{"formula": "Rb4SSe", "sg": "P4/mmm", "case": "+0.5% biaxial strain in the (001) plane", "xc": "HSE03+SOC", "mean atomic volume [Å³ per atom]": 41.8}
{"formula": "La₃GaO₆", "sg": "Cmc2₁, orthorhombic", "case": "at a pressure of 12 GPa", "xc": "CHGNet 0.3.0+D3(BJ) (machine-learned potential)", "mean atomic volume [Å³ per atom]": 14.4}
{"formula": "Nb₄CN₂", "sg": "I4̄m2, tetragonal", "xc": "r2SCAN+D3(BJ)-ATM+SOC", "mean atomic volume [Å³ per atom]": 12.1}
{"formula": "SrHOI", "sg": "P6₃mc, hexagonal", "xc": "r2SCAN+D4", "mean atomic volume [Å³ per atom]": 22.5}
{"formula": "YAgS₂", "sg": "P3m1, trigonal", "xc": "GGA-PBEsol", "mean atomic volume [Å³ per atom]": 22.3}
{"formula": "Nb₃Ta", "sg": "Fm3̄m, cubic", "xc": "GGA-PBEsol", "mean atomic volume [Å³ per atom]": 17.6}
{"formula": "V10InGa", "sg": "C2/m", "case": "+2% biaxial strain in the (100) plane", "xc": "r²SCAN", "mean atomic volume [Å³ per atom]": 14.3}
{"formula": "TaZrMoP₃", "sg": "R3, rhombohedral", "xc": "GGA-PBEsol", "mean atomic volume [Å³ per atom]": 15.8}
{"formula": "Cd₃HgZn₂Te₆", "sg": "Cm, monoclinic", "case": "(100) in-plane biaxial strain of +2%", "xc": "GGA-PBEsol", "mean atomic volume [Å³ per atom]": 32.4}
{"formula": "RhPt₂Sn₂", "sg": "P3̄m1, trigonal", "xc": "GGA-PBEsol", "mean atomic volume [Å³ per atom]": 18.8}
{"formula": "NaBr", "sg": "P42/mnm", "xc": "AM05", "mean atomic volume [Å³ per atom]": 38.1, "experimental value": "NaBr (Fm-3m): volume 26.64 Å³/atom (diffraction)"}
{"formula": "BaLaIr", "sg": "P3m1", "xc": "HSE", "mean atomic volume [Å³ per atom]": 39.1}
{"formula": "Mg₂V₃O₈", "sg": "P6₃mc, hexagonal", "xc": "HSE", "remark": "doubtful: the cells may differ in a second way, such as a distortion that only some of them made, so their differences needn't come from the stated change", "mean atomic volume [Å³ per atom]": 10.5}
{"formula": "Cd₃ZnTe₄", "sg": "Pmm2, orthorhombic", "xc": "MACE-MPA-0 (machine-learned potential)", "mean atomic volume [Å³ per atom]": 34.9}
{"formula": "CaTe", "sg": "P63/mmc", "case": "+1% uniaxial strain along [1-100]", "xc": "DFT-LDA", "mean atomic volume [Å³ per atom]": 30.4, "experimental value": "unstrained CaTe (Fm-3m): volume 31.93 Å³/atom (diffraction)"}
{"formula": "K₂RhO₂F", "sg": "P3̄m1, trigonal", "xc": "r²SCAN", "mean atomic volume [Å³ per atom]": 13.9}
{"formula": "NaLiBe₂P₂", "sg": "P3̄m1, trigonal", "xc": "PET-OMAD-S+D3(BJ) (machine-learned potential)", "mean atomic volume [Å³ per atom]": 14.2}
{"formula": "Zr₈AgAuIn₂", "sg": "C2/m, monoclinic", "case": "(001) in-plane biaxial strain of +3%", "xc": "GGA-PBEsol", "mean atomic volume [Å³ per atom]": 21.4}
{"formula": "Sn2Pb3Se2Te3", "sg": "R3m", "case": "-0.8% uniaxial strain along [1-100]", "xc": "HSE", "mean atomic volume [Å³ per atom]": 31.4}
{"formula": "La₂PtPdP₂", "sg": "P6̄m2, hexagonal", "case": "(0001) in-plane biaxial strain of +1%", "xc": "PET-OMat-S (machine-learned potential)", "mean atomic volume [Å³ per atom]": 21.4}
{"formula": "Sc₂In₂GaN₅", "sg": "R3m, rhombohedral", "xc": "r²SCAN", "mean atomic volume [Å³ per atom]": 11.5}
{"formula": "BeZnGe₂N₄", "sg": "I4̄, tetragonal", "xc": "r²SCAN", "mean atomic volume [Å³ per atom]": 10.2}
{"formula": "L12 TiIr₃", "case": "at a pressure of 10 GPa", "xc": "r2SCAN+rVV10", "mean atomic volume [Å³ per atom]": 13.9, "experimental value": "TiIr3 (Pm-3m) at ambient pressure: volume 14.36 Å³/atom (diffraction)"}
{"formula": "dichlorodioxomolybdenum(VI)", "sg": "Pmc2₁, orthorhombic", "xc": "SCAN+rVV10", "mean atomic volume [Å³ per atom]": 23.6}